* Y2Co2Ga (Immm, No. 71), spin polarization neglected: r2SCAN volume 18.1 Å³ per atom
* NaBaN (P4/mmm, No. 123): r2SCAN volume 25.7 Å³ per atom
* potassium nitrate (KNO3) (I4cm, No. 108): PBE volume 15.3 Å³ per atom; vs lab value: KNO3 (R3m): volume = 15.53 Å³/atom (298 K, diffraction)
* Cr5O12 (Pbcn, No. 60): r²SCAN+U volume 11.9 Å³ per atom
* K4Ag6Se5 (Amm2, No. 38): PBE volume 42.3 Å³ per atom
* RhSbTe3 (Pnma, No. 62): PBE volume 28.5 Å³ per atom
* radium azide (Ra(N3)2) (C2/m, No. 12): r2SCAN volume 18.2 Å³ per atom
* RbVF6 (R-3m, No. 166): PBE volume 17.2 Å³ per atom
* Na2TiBr6 (R3, No. 146): r²SCAN+rVV10 volume 28.8 Å³ per atom
* Pb2FeO3Cl (P2/m): PBE+U volume 19.0 Å³ per atom
* K2HgSnTe4 (I-42m, No. 121): r2SCAN volume 35.2 Å³ per atom
* NbNiAl (F-43m, No. 216): PBE volume 16.1 Å³ per atom
* CrFe3B2 (Fmm2, No. 42): PBEsol volume 8.6 Å³ per atom
* IrSbAs (P21/c, No. 14): r²SCAN+rVV10 volume 19.7 Å³ per atom
* Li3MnAgAs2 (I212121): r2SCAN volume 16.6 Å³ per atom
* Heusler MnCoGa2 (Fm-3m, No. 225): r2SCAN volume 12.9 Å³ per atom; vs lab value: volume = 12.47 Å³/atom (diffraction)
* potassium fluorotitanate (K2TiF6) (Fm-3m, No. 225): HSE06 volume 16.7 Å³ per atom; vs lab value: K2TiF6 (P-3m1): volume = 14.63 Å³/atom (diffraction)
* CaZn2 (Imma, No. 74): r2SCAN volume 20.6 Å³ per atom
* NaMgPtH6 (F-43m, No. 216): r2SCAN volume 8.8 Å³ per atom
* RbCu2H3 (Cmcm, No. 63): r2SCAN volume 15.7 Å³ per atom
* PbBiO2F (P4/nmm, No. 129): optB86b-vdW volume 17.3 Å³ per atom
* Nb2Ru3Ge2 (R3m): PBE volume 16.1 Å³ per atom
* Na5Ni2Sn5As6 (P3m1, No. 156): r2SCAN volume 24.0 Å³ per atom
* ZnTiB2O6 (C2/c, No. 15): r2SCAN volume 8.8 Å³ per atom
* GdTa2W2C5 (R-3m): r2SCAN volume 11.6 Å³ per atom
* AgCuS4 (P2/m, No. 10): r²SCANh volume 18.1 Å³ per atom
* Mn6FeGe2 (P42/mnm, No. 136): r2SCAN volume 13.7 Å³ per atom
* Y6Se11 (Pm): r2SCAN volume 23.8 Å³ per atom
* TaPO2N2 (Cc, No. 9): r²SCAN+rVV10 volume 9.2 Å³ per atom
* PrBe2Si2 (I4/mmm, No. 139): PBE volume 15.8 Å³ per atom
* FePa2O6 (P42/mnm, No. 136): r²SCAN+U volume 14.3 Å³ per atom
* YAuS2 (R-3m, No. 166): r²SCAN+rVV10 volume 20.7 Å³ per atom